Crystal, Symmetry, Case, expt., Functional, Remark, Result
rhombohedral BaPd2Sn, "R-3m, #166", -, -, AM05, -, incompressibility 59 GPa
tetragonal V3Al, "P4/mmm, #123", -, -, DFT (r2SCAN), -, density of states within about 0.2 eV of the Fermi energy 0.694 states/eV per atom; ⟨v_F⟩ 2.939 10⁵ m/s
triclinic AgTlSnCl5F, "P1, #1", -, -, DFT (LDA), -, mean atomic volume 24.3 A^3/atom
CaHfO3, R3c, -, -, DFT (LDA), -, lowest optical-branch frequency at the BZ center (negative for an imaginary mode) 165.4 cm-1
orthorhombic CoPtNi, "Imm2, #44", -, -, PBEsol+DMFT, -, largest long-lived d-shell local moment in the paramagnetic state 1.270 Bohr magnetons; max. d-shell μ_inst 1.785 Bohr magnetons; quasi-particle mass in units of the bare band mass 2.589
tetragonal In5P4As, "I-4m2, #119", -, -, DFT (PBEsol), -, enthalpy of formation -0.20 eV atom⁻¹
cubic CdPtSn, "F-43m, #216", -, -, DFT (PBEsol), -, elastic-constant Debye temperature T_D 185.3 K
cubic perovskite BaNbO3, Pm-3m, at 5 GPa, -, rMS-RPBEl, -, density of states within about 0.2 eV of the Fermi energy 0.242 states/eV per atom
tetragonal MgY2ZrN4, "I-42m, #121", fixed MgIn2ZrN4 cell, -, PBE0, -, computed band gap E_g 3.61 eV
orthorhombic N, "Immm, #71", at 4.5 GPa, -, r2SCAN+D4, -, mean atomic volume 14.0 A^3/atom
cubic ScCu4In, "F-43m, #216", uniaxial strain ∥ [001]: +2.4%, -, DFT (PBEsol), -, mean atomic volume 14.3 A^3/atom
wurtzite CdO, -, (10-10)-plane biaxial strain: +4.5%, unstrained CdO (Fm-3m): band gap 0.8 eV, HISS, -, computed band gap E_g 1.79 eV
tetragonal CdMg4S4Se, "I-4m2, #119", (110)-plane biaxial strain: -3%, -, HLE17, -, computed band gap E_g 3.57 eV
ilmenite-type CdSnO3, -, (10-10)-plane biaxial strain: +2.4%, "unstrained CdSnO3 (ilmenite, R-3): band gap 3.07 eV", TPSS, -, computed lowest direct band-gap energy E_dir 1.212 eV
hexagonal SrI2, "P-62m, #189", -, SrI2 (Pbca): volume 41.18 Å³/atom (diffraction), DFT (LDA), -, mean atomic volume 34.9 A^3/atom
trigonal HgZn7Te8, "P3m1, #156", -, -, DFT (r2SCAN), doubtful, lattice thermal conductivity κ_L along c at 300 K 1.764 W m⁻¹ K⁻¹
orthorhombic Ba3SrAsBiO, "Imm2, #44", -, -, r2SCAN+D3(BJ)-ATM, -, m_h* (harmonic average over directions) 0.280 mₑ; mixing energy relative to Sr4AsBiO and Ba4AsBiO in the I4mm structure -11.18 meV per atom
Ba2LaZrO6, C2/m, -1.6% uniaxial strain along [010], -, TPSS, -, density of states within about 0.2 eV of the Fermi energy 1.049 states/eV per atom
rhombohedral BeZn4S4Te, "R3m, #160", -, -, DFT (PBEsol), -, mean atomic volume 19.8 A^3/atom
orthorhombic Si3Se4, "Pbam, #55", uniaxial strain ∥ [010]: +0.8%, -, DFT (r2SCAN), -, energy relative to the unstrained structure 1.801 meV per atom; axial stress under uniaxial loading (tensile positive) -0.925 GPa
tetragonal AgCu2Al, "I-4m2, #119", -, -, DFT (PBEsol), -, direction-averaged ρλ 7.742 10⁻¹⁶ Ω m²; ρλ perpendicular to the c-axis 7.404 10⁻¹⁶ Ω m²; ρλ along the c-axis 8.518 10⁻¹⁶ Ω m²; Voigt-Reuss-Hill Poisson ratio ν_VRH 0.396
monoclinic Cs3RbAg2P2, "Pm, #6", -, -, r2SCAN+D4+SOC, doubtful, electron effective mass 0.38 mₑ
rhombohedral Al3PO7, "R3m, #160", -, -, DD-RSH-CAM, -, computed band gap E_g 9.95 eV
trigonal SrNiSeO6, "P312, #149", -, -, DFT (PBEsol), without LO-TO splitting, top zone-centre optical mode 699 cm-1